Computed values

* tetragonal MnPtNi2 (P4/mmm), on the lattice of Ni2PtPd: PBEsol+DMFT theoretical electronic band gap 0.0 eV
* CdHfF6 (Fm-3m): AM05 (remark: without LO-TO splitting) highest Γ-point phonon frequency 650 cm^-1
* CuC2As3 (Cmcm): rVV10 average volume per atom 17 A^3/atom
* Nb6RuAlC4 (P-6m2): DFT-PBEsol theoretical electronic band gap 0.0 eV
* hexagonal Ga2CuAgO4 (P-6m2), -3.6% biaxial strain in the (0001) plane, other dimensions held: hybrid DFT (HSE06) (remark: without LO-TO splitting) highest Γ-point phonon frequency 792 cm^-1
* tetragonal GaIn2Rh2Ru (I4/mmm): MS-PBEl theoretical electronic band gap 0.0 eV
* monoclinic Al2Cd4AsPN8 (Pm): DFT (r2SCAN) (remark: doubtful) orientationally averaged effective hole mass (harmonic average) 1.421 m_0
* rhombohedral RuKSe2 (R3m): DFT (r2SCAN) average volume per atom 23 A^3/atom
* rhombohedral SnInCuBa (R3m): DFT-PBEsol bulk elastic modulus 46 GPa
* CoSnSb (F-43m): DFT-PBEsol average volume per atom 19 A^3/atom
* orthorhombic SnPb2S3 (Immm): AM05 average volume per atom 26 A^3/atom
* orthorhombic ordered Ga0.6Al0.4P0.6Sb0.4 (Imm2): mBEEF electron effective mass 0.32 m_0
* tetragonal GaCdMg2Ba (I4mm): DFT (r2SCAN) c-axis resistivity–mean free path product 15.76 10⁻¹⁶ Ω m²
* rhombohedral LaFeO3 (R-3c), -2% uniaxial strain along [0001]: r²SCAN+rVV10 magnetic moment per atom 0.9 μ_B/atom; vs observed: unstrained LaFeO3 (orthorhombic perovskite, Pnma): saturation moment per atom = 0.0088 μB (single crystal, in a saturating field, weak ferromagnetic moment of canted antiferromagnet, bulk)
* baddeleyite titanium dioxide, -1.5% biaxial strain in the (001) plane: PET-MAD-S 1.6 (machine-learned potential) wavenumber of the lowest-lying optical phonon at the Brillouin zone centre (negative if imaginary) 127.2 cm^-1
* tetragonal AlBN2 (P-4m2), at 2.5 GPa: DFT-PBEsol theoretical lowest direct band-gap energy E_dir 2.942 eV
* cubic indium vanadate (F-43m): DFT (r2SCAN) average volume per atom 26 A^3/atom; vs observed: InVO4 (Cmcm): volume = 13.53 Å³/atom (diffraction)
* trigonal Sc3C2 (P-3m1), at 15 GPa: rev-vdW-DF2 wavenumber of the lowest-lying optical phonon at the Brillouin zone centre (negative if imaginary) 191.7 cm^-1
* monoclinic Ga4AlN4P (Cm): DFT (r2SCAN) Γ-point frequency of the computational cell's topmost phonon branch 703.9 cm^-1, mixing energy relative to Al5N4P and Ga5N4P in the Imm2 structure -22.93 meV atom⁻¹
* Ca3Bi2 (R-3): HISS+SOC (remark: doubtful: the gap is so narrow that the bands may be crossed or inverted) theoretical lowest direct band-gap energy E_dir 0.113 eV
* hcp zinc (P63/mmc), started as Cmcm: r²SCAN+D3(BJ) near-Fermi-level density of states (DOS, window half-width ≈ 0.2 eV) 0.168 states/eV per atom, average Fermi velocity 15.32 10⁵ m/s, Drude ħω_p (rms average over x, y and z) 9.379 eV, in-plane Drude plasma frequency 8.594 eV, Drude plasma energy ħω_p along the c axis 10.78 eV, orientation-averaged ρλ product 9.154 10⁻¹⁶ Ω m²; vs observed: plasma energy = 10 eV, plasma energy = 10.01 eV
* orthorhombic B4PAsSb2 (Pmm2): hybrid DFT (HSE06) theoretical lowest direct band-gap energy E_dir 0.893 eV
* tetragonal SnIn5Mg2Ni4 (P-42m): DFT-PBEsol bulk elastic modulus 85 GPa
* monoclinic ordered SrZn0.5Cd1.5GeSi (C2): SOGGA average volume per atom 21 A^3/atom
* tetragonal Cu2YGeSi (I4mm): DFT (r2SCAN) average volume per atom 16 A^3/atom
* Nb2BC (Amm2), on the lattice of V2BC: DFT-PBEsol (remark: without LO-TO splitting) highest Γ-point phonon frequency 821 cm^-1
* orthorhombic AlInZnO4 (Imma): DFT (r2SCAN) ΔEf -2.3 eV per atom
* orthorhombic Al3Ir5 (Cmmm): r²SCAN+SOC near-Fermi-level density of states (DOS, window half-width ≈ 0.2 eV) 0.720 states/eV per atom
* Sc5Ga3N8 (Immm): DFT-PBEsol (remark: doubtful) average ε∞ 10.83, zero-frequency electronic refractive index (directional average) 3.291
* orthorhombic ordered Sn0.4Si0.5Ge0.1 (Imm2): hybrid DFT (HSE06) theoretical electronic band gap 0.3 eV
* monoclinic CuMo (P21/m): SCAN (remark: doubtful: it includes the strain energy of another functional's geometry) ΔEf 0.2 eV per atom
* cubic AlPd7 (Fm-3m): DFT-PBEsol electrical resistivity at 300 K 14 micro-ohm cm